{"compound": "sulvanite copper niobium selenide", "method": "GGA-PBEsol", "density [g/cm³]": 5.683, "mean nearest-neighbour distance [Å]": 2.432, "a [Å]": 5.595, "⟨d_NN⟩ (Nb site, 4-fold coordination) [Å]": 2.445, "measured": "a = 5.655 Å (powder XRD)"}
{"compound": "CsNa3I4", "space_group": "Pm-3m", "method": "PET-OMAD-S (machine-learned potential)", "incompressibility [GPa]": 13}